monoclinic BiSbSeTe2 [Cm, monoclinic], (010) slab, 4.2 Å film / HSE06@PBE / calculated smallest direct gap 1.786 eV
InP, (110) film, about 8 Å thick / RPBE / calculated smallest direct gap 1.412 eV
rhombohedral AlInO3 [R3c, rhombohedral], (11-20) slab, 10.4 Å film / DFT-PBE / calculated smallest direct gap 1.727 eV
Ge3SSeTe [Cm], (010) surface, 10.0 Å film / HSE06@PBE / calculated smallest direct gap 1.103 eV
rhombohedral Sb2SeTe2 [R3m, rhombohedral], 2D slab, 2 layers / DFT-HSE06 / calculated smallest direct gap 0.662 eV [expt.: bulk Sb2SeTe2 (alloy, R-3m): band gap = 0.42 eV (98 K, FTIR)]
orthorhombic CdHgZnTe3 [Imm2, orthorhombic], (010) slab, 4.5 Å film / HSE06@PBE / calculated smallest direct gap 2.296 eV
beta-gallium oxide [C2/m, monoclinic], (100) slab, 11.9 Å film / DFT-r2SCAN / calculated smallest direct gap 2.876 eV [expt.: bulk Ga2O3 (β, C2/m): smallest direct gap = 4.9 eV (ARPES)]
rhombohedral carbon [R-3, rhombohedral], (10-11) slab, 3.9 Å film, hydrogen-capped / DFT-PBEsol / calculated smallest direct gap 4.301 eV [expt.: bulk C (diamond, Fd-3m): smallest direct gap = 7.3 eV]
rhombohedral Cd5S4Se [R3m, rhombohedral] / DFT-r2SCAN / calculated smallest direct gap 1.222 eV
monoclinic GeSi3 [C2/m, monoclinic], (001) slab, 6.7 Å film, hydrogen-capped / DFT-PBE / calculated smallest direct gap 1.796 eV
α-germanium telluride, (11-20) slab, 4.2 Å film / HSEsol / calculated smallest direct gap 1.216 eV
rhombohedral Zn2SSe [R3m, rhombohedral] / DFT-PBE / calculated smallest direct gap 1.555 eV
GeSiO4 [Cmmm], (100) surface, 9.1 Å film / HSE06@PBE / calculated smallest direct gap 4.467 eV
rhombohedral CdZn4S3Te2 [R3m, rhombohedral], (11-20) slab, 8.3 Å film / DFT-PBE / calculated smallest direct gap 1.703 eV
rhombohedral CdZnTe2 [R3m, rhombohedral], (11-20) slab, 9.0 Å film / PBE0@PBE / calculated smallest direct gap 2.932 eV
orthorhombic CdZnO2 [Pmn2_1, orthorhombic], (100) slab, 10.2 Å film / HSE06@PBE / calculated smallest direct gap 2.170 eV
rhombohedral sodium bismuth sulfide [R-3m, rhombohedral], (11-20) slab, 16.3 Å film / revPBE+D3(BJ) / calculated smallest direct gap 1.704 eV [expt.: NaBiS2 (alloy, Fm-3m): band gap = 1.4 eV (nanostructure, optical absorption)]
SiO2 [I-4], (110) surface, 12.5 Å film / PBE0@PBE / calculated smallest direct gap 6.348 eV [expt.: bulk SiO2 (P42/mnm): optical gap = 8.75 eV (single crystal, 290 K, optical absorption threshold)]
orthorhombic HfSnO4 [Cmmm, orthorhombic], (100) slab, 6.7 Å film / HSE06@PBE / calculated smallest direct gap 3.496 eV
orthorhombic Sr2PdO3 [Immm, orthorhombic], (001) slab, 12.7 Å film / DFT-PBEsol / calculated smallest direct gap 0.471 eV
trigonal CdHgZnS3 [P3m1, trigonal] / DFT-PBE / calculated smallest direct gap 0.551 eV
w-boron nitride [P6_3mc, hexagonal], (11-20) slab, 10.2 Å film / non-SCC DFTB+LJ (tight binding) / calculated smallest direct gap 4.721 eV [expt.: BN (hexagonal (layered), P63/mmc): smallest direct gap = 6.42 eV (film, 300 K, photocurrent excitation spectroscopy)]
orthorhombic tin monoxide [Pbcm, orthorhombic], 2D slab, 1 layer / vdW-DF-cx / calculated smallest direct gap 2.278 eV [expt.: bulk SnO (P4/nmm): smallest direct gap = 2.27 eV]
3R-molybdenum disulfide, 2D slab, 2 layers / LAK / calculated smallest direct gap 1.698 eV